Computed values

At the rev-vdW-DF2 level, RhKSe2 [R3m, rhombohedral] ((0001) biaxial strain, ε∥ = +3%, ε⊥ = 0) shows a theoretical bandgap of 0.6 eV.
At the GGA-PBEsol level, BeTe [F-43m] (+1.5% shear strain between [110] and [001]) shows a ΔE vs. the undeformed cell of 0.786 meV per atom and a shear stress of 0.762 GPa.
According to PET-OMAD-S (machine-learned potential), TlPtHfLi [F-43m, cubic] has a K0 of 133 GPa.
According to MACE-MPA-0 (machine-learned potential), InZrY [I4mm, tetragonal] (remark: without LO-TO splitting) has a maximum zone-center phonon frequency (no LO-TO splitting) of 137 1/cm.
According to r2SCAN+D3(BJ), NiIrCa2 [R3m, rhombohedral] has a crystal density of 5.256 g/cc, an average nearest-neighbor distance of 2.668 Å, a cell parameter a of 4.080 Å, a c of 21.76 Å and a ⟨dNN⟩ (Ca site, 6-fold coordination) of 2.983 Å.
At the r²SCAN level, TaIrRhZn [I-4m2] shows an average volume per atom of 15 Å³/atom.
According to r²SCAN, BiSbO3 [Pna21] (+3% uniaxial strain along [100], other dimensions held) has an average nearest-neighbor distance of 2.020 Å, a shortest center-to-vertex distance in the Sb coordination polyhedron of 1.967 Å and a maximum first-shell Sb–neighbour separation r_max of 2.016 Å.
According to TPSS, InB4P2Sb3 [R3m, rhombohedral] (under 4 GPa pressure) has a density of states within about 0.2 eV of the Fermi energy of 0.098 states/eV per atom.
At the GGA-PBEsol level, ScInNa2S4 [P-3m1, trigonal] shows an average volume per atom of 20 Å³/atom.
At the GGA-PBEsol level, AlCuAuZr [F-43m, cubic] shows a Debye temperature from elastic constants of 228.6 K.
According to GGA-PBEsol, Sn2GeSi5 [P3m1, trigonal] has a heat of formation of 0.1 eV/atom.
According to r2SCAN+D3(BJ), Ta2ZnO6 [C2/m, monoclinic] (at the lattice parameters of CdTa2O6) (remark: without LO-TO splitting) has a maximum zone-center phonon frequency (no LO-TO splitting) of 849 1/cm.
At the HSE12s level, chalcopyrite SnZnAs2 (under biaxial strain of -0.5% in the (001) plane) shows a theoretical bandgap of 0.9 eV. Experimentally, unstrained SnZnAs2 (I-42d) has a band gap of 0.7 eV.
At the r2SCAN+D4 level, Cl3F [Cmc2_1, orthorhombic] shows an average volume per atom of 24 Å³/atom.
According to SCAN+rVV10, ScSbS2F2 [Pmn2_1, orthorhombic] has a direction-averaged hole mass mh (harmonic mean) of 1.210 m_e.
According to GGA-PBEsol, PbSn2ZnSe4 [Cm] has a theoretical bandgap of 0.4 eV.
At the r2SCAN+D3(BJ) level, InLa2Si [P4/mmm, tetragonal] (at the lattice parameters of La2InGa) (remark: doubtful) shows an average band velocity magnitude at EF of 3.437 10⁵ m/s.
At the GGA-PBEsol level, CdCu2SiS4 [I-42m, tetragonal] shows a K0 of 85 GPa.
At the GGA-PBEsol level, RuInKH6 [P312, trigonal] shows an elastic stiffness constant C33 of 48.37 GPa, an elastic stiffness constant C44 of 2.31 GPa and a Poisson's ratio (Voigt–Reuss–Hill average) of 0.370.
According to r²SCAN, Al3W2 [P4/m, tetragonal] has a crystal density of 9.871 g/cc, an average nearest-neighbor distance of 2.614 Å, a cell parameter a of 6.022 Å, a c of 4.162 Å and a ⟨dNN⟩ (W site, 12-fold coordination) of 2.784 Å.
At the GW (G0W0 from r2SCAN) level, LaSeF [R-3m] (on the lattice of LaSF) shows a theoretical smallest direct gap of 3.926 eV. Experiment gives unstrained LaSeF (P4/nmm) a band gap of 2.3 eV (powder, diffuse reflectance).
According to HSE, Al2Hg2Sr [I4/mmm, tetragonal] has a theoretical bandgap of 0.0 eV.
According to MACE-MPA-0 (machine-learned potential), Cd6HfO8 [Fm-3m] (remark: without LO-TO splitting) has a maximum zone-center phonon frequency (no LO-TO splitting) of 570 1/cm.
At the r²SCAN level, InNaRb2I4 [P2/m, monoclinic] shows a me* of 0.55 m_e.